Simulation summary

calcium vanadium oxide CaV₂O₄ in P2/c, No. 13 by r²SCAN+U → largest local moment 1.47 Bohr magnetons, μ_0M_s 0.00 T, energetic preference for ferromagnetism over the lowest-lying alternative ordering -65 meV per magnetic atom; vs expt.: CaV2O4 (monoclinic distorted CaFe2O4-type, P21/c): ordered moment = 0.97 μB (single crystal, for V, 6 K, single-crystal neutron diffraction)
niobium tungsten oxide Nb₂WO₃ in P4/mmm, No. 123 by DFT-r2SCAN → largest local moment 0.18 Bohr magnetons, μ_0M_s 0.00 T, modulus of the electron spin polarization P(EF) 0.00 %, energetic preference for ferromagnetism over the lowest-lying alternative ordering -6 meV per magnetic atom
ruthenium niobium nitride RuNbN in P4/nmm, No. 129 by DFT-r2SCAN (remark: the magnetic order is undecided) → largest local moment 0.06 Bohr magnetons, μ_0M_s 0.02 T, modulus of the electron spin polarization P(EF) 8 %, energetic preference for ferromagnetism over the lowest-lying alternative ordering 0.2 meV per magnetic atom
CaCo5O10 in Cc by r²SCAN+U → largest local moment 1.03 Bohr magnetons, μ_0M_s 0.00 T, energetic preference for ferromagnetism over the lowest-lying alternative ordering -17 meV per magnetic atom
nickel aluminum oxide Ni₂AlO₄ in Fd-3m, No. 227 by DFT-r2SCAN (remark: the magnetic order is undecided) → largest local moment 1.34 Bohr magnetons, μ_0M_s 0.53 T, modulus of the electron spin polarization P(EF) 100 %, energetic preference for ferromagnetism over the lowest-lying alternative ordering 3 meV per magnetic atom
Mn5Sc2S8 in I-4m2 by DFT-r2SCAN → largest local moment 4.17 Bohr magnetons, μ_0M_s 0.00 T, energetic preference for ferromagnetism over the lowest-lying alternative ordering -124 meV per magnetic atom
V₄P₃S in Pmm2, No. 25 by DFT-r2SCAN → largest local moment 1.35 Bohr magnetons, μ_0M_s 0.00 T, modulus of the electron spin polarization P(EF) 0.00 %
CoRh2O4 in Fd-3m by r²SCAN+U → largest local moment 2.48 Bohr magnetons, μ_0M_s 0.00 T, energetic preference for ferromagnetism over the lowest-lying alternative ordering -6 meV per magnetic atom; vs expt.: ordered moment = 3.11 μB (for Co, at 4 K, by neutron diffraction, on a powder)